## hexagonal LaAgO2 (space group P63/mmc, No. 194)
OFR2 results
calculated minimum direct energy gap: 3.132 eV

## MgGa2HfO6 (space group R3), +2.4% uniaxial strain along [11-20]
HSE06 results
calculated minimum direct energy gap: 5.340 eV

## rhombohedral Ca2LaTaO6 (space group R-3, No. 148), +1.6% biaxial strain in the (0001) plane
HSE06 results
calculated minimum direct energy gap: 4.964 eV

## tetragonal Ga4CN2O (space group I-42m, No. 121), on the lattice of Al4CN2O
HSE12s results
calculated minimum direct energy gap: 3.668 eV

## rhombohedral Na2MgC2O6 (space group R-3m, No. 166)
HSE06 results
calculated minimum direct energy gap: 5.517 eV

## BaAsH (space group P21/m)
GW (G₀W₀@r2SCAN) results
calculated minimum direct energy gap: 1.670 eV

## rhombohedral cadmium(II) sulfide (space group R3m, No. 160), +1.5% biaxial strain in the (0001) plane
mBJ results
calculated minimum direct energy gap: 2.605 eV
expt.: unstrained CdS (hexagonal, P63mc): band gap 2.42 eV

## tetragonal ordered RbNaSe0.5Te0.5 (space group P4mm, No. 99)
HSE06 results
calculated minimum direct energy gap: 2.745 eV

## monoclinic C2Cl4S2 (space group P21/c, No. 14), at 3 GPa
r2SCAN+D3(BJ) results
calculated minimum direct energy gap: 3.023 eV

## cubic barium silicide (space group P4332, No. 212), -1% biaxial strain in the (111) plane
HISS results
calculated minimum direct energy gap: 0.493 eV
total energy per atom referenced to zero strain: 2.372 meV/atom
average in-plane stress (tensile positive): -1.545 GPa
expt.: BaSi2 (Pnma): smallest direct gap 1.39 eV (film, 500 nm, 295 K, direct absorption edge from photocurrent spectrum)

## tetragonal In2CS (space group P-4m2, No. 115)
PBE0 results
calculated minimum direct energy gap: 1.849 eV

## monoclinic MgPb2SnS4 (space group C2/m, No. 12), on the lattice of MgPb2SnSe4
HISS+SOC results
calculated minimum direct energy gap: 1.400 eV

## monoclinic YCuSnSe2S (space group Cc, No. 9), +1.2% biaxial strain in the (100) plane
HLE16 results
calculated minimum direct energy gap: 2.045 eV

## monoclinic BAl3P3As (space group Pm, No. 6)
PBEsol results
calculated minimum direct energy gap: 0.594 eV

## tetragonal ordered PbS0.4Se0.6 (space group I4/mmm, No. 139)
PBEsol results
calculated minimum direct energy gap: 0.151 eV

## tetragonal Li2LaAlO4 (space group I-42m, No. 121)
HSE06 results
calculated minimum direct energy gap: 6.776 eV

## cubic RhPSe (space group P213, No. 198)
PBEsol results
calculated minimum direct energy gap: 1.449 eV

## tetragonal GaAl2N3 (space group P4/nmm, No. 129), at 20 GPa
rVV10 results
calculated minimum direct energy gap: 2.954 eV
expt.: GaAl2N3 (alloy, P63mc): band gap 4.87 eV (film, optical transmittance and reflectance)

## yavapaiite-type BaGeP2O8
M11 results
calculated minimum direct energy gap: 12.02 eV

## wurtzite AlN (space group P63mc), -0.8% biaxial strain in the (11-20) plane
DD-r2SCANH results
calculated minimum direct energy gap: 6.630 eV
expt.: unstrained AlN (hexagonal, P63mc): band gap 5.9 eV (293 K)

## CdMg4SSe4 (space group Imm2)
r2SCAN0 results
calculated minimum direct energy gap: 4.096 eV

## TiSiO4 (space group Pnc2)
HSE06 results
calculated minimum direct energy gap: 4.442 eV

## rhombohedral ScAgTe2 (space group R3m, No. 160)
LDA results
calculated minimum direct energy gap: 0.875 eV

## tetragonal ordered Mg0.6Zn0.4Se (space group I-4m2, No. 119)
M05 results
calculated minimum direct energy gap: 4.151 eV

## hexagonal LuTlSSe (space group P-6m2, No. 187)
B1WC results
calculated minimum direct energy gap: 2.991 eV

## monoclinic Sn2CdO2Cl2 (space group C2/m, No. 12)
rVV10 results
calculated minimum direct energy gap: 2.039 eV

## tetragonal MgLa2SiO6 (space group I4/m, No. 87), -1.2% biaxial strain in the (001) plane
PBEsol results
calculated minimum direct energy gap: 3.502 eV

## tetragonal InAl2P2As (space group I-4m2, No. 119), on the lattice of GaAl2P2As
B1WC results
calculated minimum direct energy gap: 2.503 eV

## rhombohedral ordered Cd0.5Zn0.5In2O4 (space group R3m, No. 160)
TASK results
calculated minimum direct energy gap: 1.829 eV

## trigonal In4Ga2P3As3 (space group P3m1, No. 156), at 4 GPa
PBEsol results
calculated minimum direct energy gap: 0.211 eV

## orthorhombic CaO3 (space group Aea2, No. 41), +1.5% biaxial strain in the (001) plane
LDA results
calculated minimum direct energy gap: 2.164 eV

## r-BN (space group R3m), +2% biaxial strain in the (0001) plane, other dimensions held
DD-RSH-CAM results
calculated minimum direct energy gap: 7.103 eV
expt.: BN (hexagonal (layered), P63/mmc): smallest direct gap 6.42 eV (film, 300 K, photocurrent excitation spectroscopy)